Ba$_{2}$YAuO$_{6}$ (Fm$\bar{3}$m) was studied in r2SCAN+D3(BJ)-ATM, where its volume equals 15 Å³ per atom.
Within MACE-MPA-0 (machine-learned potential), LuOs2Ge2 (I4/mmm) is found to have a volume of 18 Å³ per atom.
V$_{3}$W$_{2}$ (C2/m) was studied in DFT (r2SCAN), where its volume equals 14 Å³ per atom.
Mn$_{2}$Ru$_{3}$Zn (P$\bar{3}$m1) was studied in DFT-PBEsol, where its volume equals 13 Å³ per atom.
Within DFT-PBEsol, NiCoAl$_{2}$ (P4/mmm) is found to have a volume of 12 Å³ per atom.
Fe5CoPd2Ni2 (P4/mmm) (+2% biaxial strain in the (001) plane) was studied in hybrid DFT (HSE06) (remark: doubtful: it relaxed to a cell whose proportions differ from the given one's by over 8%), where its volume equals 13 Å³ per atom.
RuCo$_{6}$ (C2/m) was studied in MACE-MPA-0 (machine-learned potential), where its volume equals 11 Å³ per atom.
Within DFT (r2SCAN), VCrB2 (Amm2) is found to have a volume of 9 Å³ per atom.
Within DFT (r2SCAN), Sc$_{2}$In$_{2}$Al$_{3}$N$_{7}$ (Cm) (-0.8% uniaxial strain along [010]) is found to have a volume of 11 Å³ per atom.
Within DFT (LDA), SrB$_{2}$PtO$_{6}$ (R$\bar{3}$) (-3.6% biaxial strain in the (0001) plane) is found to have a volume of 11 Å³ per atom.
Within DFT (r2SCAN), AgAlSe2O8 (C2/m) (at 2 GPa) is found to have a volume of 12 Å³ per atom.
Within PET-OMat-S (machine-learned potential), CaFe$_{2}$Si$_{2}$ (I4/mmm) (-3% uniaxial strain along [001]) is found to have a volume of 15 Å³ per atom.
Within DFT (LDA), PdAuSn4 (P4/mmm) is found to have a volume of 23 Å³ per atom.
When Ta2O5 (Pmmm) is measured, the volume is 12.73 Å³/atom (diffraction). Within AM05, Ta$_{2}$O$_{5}$ (tantalum(V) oxide) (C2/m) is found to have a volume of 18 Å³ per atom.
K$_{4}$BeAsP (R3m) was studied in DFT-PBEsol, where its volume equals 32 Å³ per atom.
anti-ThCr2Si2-type La$_{2}$BiO$_{2}$ was studied in DFT (r2SCAN), where its volume equals 24 Å³ per atom.